Simulation summary

## Zr2PdNiCu2In2 (P-4m2)
MACE-MPA-0 (machine-learned potential) results
polycrystalline shear modulus in the Voigt-Reuss-Hill approximation: 49.78 GPa
E_VRH: 131.8 GPa
single-crystal elastic constant C11: 208.1 GPa
single-crystal elastic constant C12: 56.56 GPa
single-crystal elastic constant C13: 107.6 GPa
single-crystal elastic constant C33: 160.9 GPa

## Cu3MoAs2 (P-4m2)
PET-OMat-S (machine-learned potential) results
polycrystalline shear modulus in the Voigt-Reuss-Hill approximation: 36.90 GPa
E_VRH: 100.8 GPa
single-crystal elastic constant C11: 153.4 GPa
single-crystal elastic constant C12: 91.74 GPa
single-crystal elastic constant C13: 108.0 GPa
single-crystal elastic constant C33: 236.6 GPa

## PdPtH6 (R-3)
PET-MAD-S 1.6 (machine-learned potential) results
polycrystalline shear modulus in the Voigt-Reuss-Hill approximation: 15.07 GPa
E_VRH: 40.65 GPa
single-crystal elastic constant C11: 63.07 GPa
single-crystal elastic constant C12: 28.62 GPa
single-crystal elastic constant C13: 36.16 GPa
single-crystal elastic constant C33: 83.44 GPa

## CuSnBi (F-43m)
DFT (LDA) results
polycrystalline shear modulus in the Voigt-Reuss-Hill approximation: 13.36 GPa
E_VRH: 37.85 GPa
single-crystal elastic constant C11: 132.3 GPa
single-crystal elastic constant C12: 47.26 GPa
single-crystal elastic constant C44: 4.50 GPa
Poisson's ratio νH in the Hill approximation: 0.417

## LiCo2IO6 (R3)
DFT (PBEsol) results
polycrystalline shear modulus in the Voigt-Reuss-Hill approximation: 78.91 GPa
E_VRH: 201.3 GPa
single-crystal elastic constant C11: 290.1 GPa
single-crystal elastic constant C12: 142.6 GPa
single-crystal elastic constant C13: 87.32 GPa

## CsRb3Se2 (P-4m2)
SevenNet-l3i5+D3(BJ) (machine-learned potential) results
polycrystalline shear modulus in the Voigt-Reuss-Hill approximation: 5.38 GPa
E_VRH: 14.38 GPa
single-crystal elastic constant C11: 21.55 GPa
single-crystal elastic constant C12: 12.74 GPa
single-crystal elastic constant C13: 9.63 GPa
single-crystal elastic constant C33: 24.54 GPa

## B2NP (P-4m2)
DFT (PBEsol) results
polycrystalline shear modulus in the Voigt-Reuss-Hill approximation: 214.5 GPa
E_VRH: 491.7 GPa
single-crystal elastic constant C11: 515.7 GPa
single-crystal elastic constant C12: 39.74 GPa
single-crystal elastic constant C13: 118.2 GPa

## beta-lutetium pyrosilicate
DFT (r2SCAN) results
polycrystalline shear modulus in the Voigt-Reuss-Hill approximation: 67.84 GPa
E_VRH: 178.1 GPa
frequency of the highest optical mode at Γ in the computed cell: 1114 cm-1
Poisson's ratio νH in the Hill approximation: 0.313
polycrystalline P-wave velocity: 6.335 km/s
transverse wave speed cT in a polycrystalline solid: 3.308 km/s
expt.: Young's modulus = 198 GPa (beta (type C), ceramic, 300 K, nanoindentation)